PBEsol predicts that K5InO4 (space group P2/m) (remark: without LO-TO splitting) has a maximum zone-center phonon frequency (no LO-TO splitting) of 410 cm^-1. r²SCAN gives HgCd2Sn2Te5 (space group Imm2) (on the lattice of HgPb2Sn2Te5) (remark: without LO-TO splitting) a maximum zone-center phonon frequency (no LO-TO splitting) of 112 cm^-1. r²SCAN predicts that GaAl2P3 (space group P31m) (remark: without LO-TO splitting) has a maximum zone-center phonon frequency (no LO-TO splitting) of 440 cm^-1. HSE06+D3(BJ) predicts that InGaBi2S2 (space group Cm) (+1.12% shear strain between [001] and [010]) (remark: without LO-TO splitting) has a maximum zone-center phonon frequency (no LO-TO splitting) of 298 cm^-1. PBEsol predicts that Pb<sub>3</sub>Sn<sub>3</sub>Se<sub>2</sub>Te<sub>4</sub> (space group C2/m, #12) (ε<sub>biax</sub> = +1.5% in the (010) plane) (remark: doubtful: differences from other cells or methods may come from unequal k-meshes, smearings or other settings; without LO-TO splitting) has a maximum zone-center phonon frequency (no LO-TO splitting) of 120 cm^-1. PBEsol gives ZrNiCu (space group I4mm, #107) (keeping the TiNiCu lattice) (remark: without LO-TO splitting) a maximum zone-center phonon frequency (no LO-TO splitting) of 302 cm^-1. rVV10 predicts that GeClBr (space group Pnma) (on the lattice of GeClI) (remark: without LO-TO splitting) has a maximum zone-center phonon frequency (no LO-TO splitting) of 274 cm^-1. r²SCAN gives ZnPb<sub>2</sub>S<sub>3</sub> (space group Immm, #71) (remark: without LO-TO splitting) a maximum zone-center phonon frequency (no LO-TO splitting) of 254 cm^-1. HSE06 predicts that V<sub>7</sub>Cr (space group I4/mmm, #139) (remark: without LO-TO splitting) has a maximum zone-center phonon frequency (no LO-TO splitting) of 285 cm^-1. GAM predicts that HgCd4STe4 (space group R3m) (+1.6% biaxial strain in the (0001) plane) (remark: without LO-TO splitting) has a maximum zone-center phonon frequency (no LO-TO splitting) of 234 cm^-1. r²SCAN predicts that TiSiC2 (space group P-4m2) (at 15 GPa) (remark: without LO-TO splitting) has a maximum zone-center phonon frequency (no LO-TO splitting) of 834 cm^-1. r²SCAN gives Pd3Hg (space group I4/mmm) (remark: without LO-TO splitting) a maximum zone-center phonon frequency (no LO-TO splitting) of 187 cm^-1. optB88-vdW predicts that Cd<sub>2</sub>GeTe<sub>4</sub> (space group I-4, #82) (remark: without LO-TO splitting) has a maximum zone-center phonon frequency (no LO-TO splitting) of 232 cm^-1. r²SCAN+D3(BJ) gives BiSb<sub>3</sub>STe<sub>5</sub> (space group Pm, #6) (remark: without LO-TO splitting) a maximum zone-center phonon frequency (no LO-TO splitting) of 184 cm^-1. PET-OMat-S (machine-learned potential) gives CoCu (space group Pm-3m, #221) (remark: without LO-TO splitting) a maximum zone-center phonon frequency (no LO-TO splitting) of 266 cm^-1. HSE06 predicts that Ca<sub>2</sub>MgRh<sub>2</sub> (space group Immm, #71) (remark: without LO-TO splitting) has a maximum zone-center phonon frequency (no LO-TO splitting) of 301 cm^-1. MACE-MPA-0+D3(BJ) (machine-learned potential) gives GeF<sub>4</sub> (space group I-43m, #217) (under 4 GPa pressure) (remark: without LO-TO splitting) a maximum zone-center phonon frequency (no LO-TO splitting) of 690 cm^-1. r²SCAN predicts that AgHI<sub>2</sub> (space group I4/mcm, #140) (keeping the KHI<sub>2</sub> lattice) (remark: without LO-TO splitting) has a maximum zone-center phonon frequency (no LO-TO splitting) of 664 cm^-1. r²SCAN gives Be2Si (space group Fm-3m) (remark: without LO-TO splitting) a maximum zone-center phonon frequency (no LO-TO splitting) of 453 cm^-1. PBEsol predicts that NbCu2 (space group P6/mmm) (remark: without LO-TO splitting) has a maximum zone-center phonon frequency (no LO-TO splitting) of 254 cm^-1. PBEsol gives CuSnAsSe (space group R3m, #160) (keeping the CuGeAsSe lattice) (remark: without LO-TO splitting) a maximum zone-center phonon frequency (no LO-TO splitting) of 271 cm^-1. r²SCAN gives Cs2RbCl3 (space group P-3m1) (remark: without LO-TO splitting) a maximum zone-center phonon frequency (no LO-TO splitting) of 147 cm^-1. MACE-MPA-0 (machine-learned potential) gives InGa<sub>6</sub>P<sub>4</sub>Sb<sub>3</sub> (space group Cm, #8) (remark: without LO-TO splitting) a maximum zone-center phonon frequency (no LO-TO splitting) of 331 cm^-1. r²SCAN predicts that NbSbO<sub>5</sub> (space group P4/n, #85) (remark: without LO-TO splitting) has a maximum zone-center phonon frequency (no LO-TO splitting) of 904 cm^-1. Stillinger-Weber (force field) gives Cd<sub>5</sub>HgS<sub>2</sub>Te<sub>4</sub> (space group P3m1, #156) (remark: without LO-TO splitting) a maximum zone-center phonon frequency (no LO-TO splitting) of 343 cm^-1. PBEsol predicts that In<sub>3</sub>TiRh<sub>4</sub> (space group P4/mmm, #123) (remark: without LO-TO splitting) has a maximum zone-center phonon frequency (no LO-TO splitting) of 236 cm^-1. PBEsol gives KSeO<sub>2</sub>Br (space group P2<sub>1</sub>/m, #11) (remark: without LO-TO splitting) a maximum zone-center phonon frequency (no LO-TO splitting) of 874 cm^-1. MACE-MPA-0 (machine-learned potential) gives CdPb<sub>2</sub>S<sub>3</sub> (space group Immm, #71) (remark: without LO-TO splitting) a maximum zone-center phonon frequency (no LO-TO splitting) of 217 cm^-1. PBEsol predicts that K<sub>2</sub>CaMgF<sub>6</sub> (space group Fm-3m, #225) (keeping the Rb<sub>2</sub>CaMgF<sub>6</sub> lattice) (remark: without LO-TO splitting) has a maximum zone-center phonon frequency (no LO-TO splitting) of 472 cm^-1. HSE06 predicts that CuAu-ordered CuInS<sub>2</sub> (space group P-4m2, #115) (remark: without LO-TO splitting) has a maximum zone-center phonon frequency (no LO-TO splitting) of 307 cm^-1. In experiments on CuInS2 (I-42d), the highest zone-centre phonon is 328 cm⁻¹ (infrared spectroscopy). MACE-MPA-0 (machine-learned potential) predicts that ordered Hf<sub>1.5</sub>Zr<sub>0.5</sub>OS (space group P3m1, #156) (remark: without LO-TO splitting) has a maximum zone-center phonon frequency (no LO-TO splitting) of 359 cm^-1. rVV10 gives ordered In<sub>0.25</sub>Ga<sub>0.5</sub>Al<sub>0.25</sub>As (space group I-42m, #121) (remark: without LO-TO splitting) a maximum zone-center phonon frequency (no LO-TO splitting) of 342 cm^-1.